First-principles data

* WPt3 (space group P63/mmc), on the lattice of WRh3: DFT-LDA density of states within about 0.2 eV of the Fermi level 0.610 states/eV per atom
* krypton (space group Fm-3m), at 4 GPa: rVV10 volume 31.8 Å³/atom
* Mo$_{3}$SSe$_{5}$ (space group Cm): rev-vdW-DF2 volume 20.1 Å³/atom
* germanium antimonide (space group R3m): rVV10 volume 30.6 Å³/atom
* CrMn$_{3}$Mo$_{4}$ (space group P4/mmm): r2SCAN meta-GGA (remark: doubtful) density of states within about 0.2 eV of the Fermi level 0.907 states/eV per atom, spin polarisation near the Fermi level 40.24 %, largest spin moment on one atom 2.821 μB
* Ge$_{2}$Hf$_{2}$Ti (space group P4/mbm): PET-OMat-S (machine-learned potential) volume 18.1 Å³/atom
* SrLaRu2Pb2 (space group P4mm), on the lattice of SrLaRu2Ge2: OFR2 density of states within about 0.2 eV of the Fermi level 0.917 states/eV per atom
* Sc$_{2}$Se$_{2}$SnTe$_{2}$ (space group P1): DFT-LDA (remark: doubtful: it includes the strain energy of another functional's geometry) energy relative to the Imm2 order 6.231 meV/atom
* NbZn4 (space group R-3m): r2SCAN meta-GGA density 7.762 g/cm³, mean distance to the nearest neighbour 2.716 Å, lattice constant a 2.788 Å, lattice constant c 33.80 Å, mean distance from the Zn site to its 12 nearest neighbours 2.765 Å
* LiNbRu$_{2}$ (space group Fm-3m), on the lattice of NbRu2Zn: HSE12 density of states within about 0.2 eV of the Fermi level 0.483 states/eV per atom, mean Fermi velocity 6.319 10⁵ m/s
* Sr3In2O4Te2 (space group R-3m), at 3 GPa: rVV10 lattice constant a 3.633 Å, lattice constant c 57.15 Å, density 6.191 g/cm³, mean distance to the nearest neighbour 2.670 Å, shortest distance from Sr to its first shell of neighbours 2.532 Å, longest distance from Sr to its first shell of neighbours 2.571 Å
* Mn$_{3}$NP (space group Cmcm), spins alternating (100) planes: OFR2 density of states within about 0.4 eV of the Fermi level 0.505 states/eV per atom, largest spin moment on one atom 3.231 μB
* CoMn$_{2}$Pd$_{5}$ (space group P3m1): DFT (PBEsol) net magnetic moment 1.28 μB/atom
* Cu3Li (space group Pm-3m): DFT-LDA Poisson's ratio (Hill average) 0.348, longitudinal speed of sound in a polycrystal 5.111 km/s, transverse speed of sound in a polycrystal 2.468 km/s, elastic Debye temperature 374.2 K
* Ta2O5 (space group C2/m), -0.75% biaxial strain in the (010) plane: SevenNet-l3i5 (machine-learned potential) volume 18.4 Å³/atom; vs experiment: unstrained Ta2O5 (Pmmm): volume = 12.73 Å³/atom (diffraction)
* PdSc$_{2}$Zn (space group Fm-3m): LDA (VWN) density of states within about 0.2 eV of the Fermi level 0.655 states/eV per atom, mean Fermi velocity 4.345 10⁵ m/s
* GeI$_{2}$SeSr$_{4}$ (space group P2/m): HSE06 hybrid DFT theoretical band gap 0.67 eV
* URhAl (space group P-62m): WC net magnetic moment 0.59 μB/atom; vs experiment: net moment = 0.35 μB/atom (at 2 K, by magnetometry, on a single crystal)
* Hg4SSe2Te (space group R3m): N12 volume 30.0 Å³/atom
* Br$_{4}$Cl$_{2}$CsLiTe (space group C2), at 4 GPa: evGW0@r2SCAN theoretical band gap 4.04 eV
* plutonium(III) fluoride (space group P6$_{3}$/mmc), +1.6% uniaxial strain along [11-20]: PET-OMat-S (machine-learned potential) energy relative to the unstrained cell 0.415 meV/atom, uniaxial stress, positive in tension 0.824 GPa
* indium trifluoride (space group Pm-3m), on the lattice of ScF3: DFT (PBEsol) static dielectric constant 9.3
* O$_{12}$Sc$_{6}$Te (space group R-3), at 4 GPa: PBE0 theoretical smallest direct gap 6.398 eV, median energy of the optical transitions 10.93 eV
* Nb$_{5}$Te$_{2}$ (space group I4/mmm): rev-vdW-DF2 density of states within about 0.2 eV of the Fermi level 0.875 states/eV per atom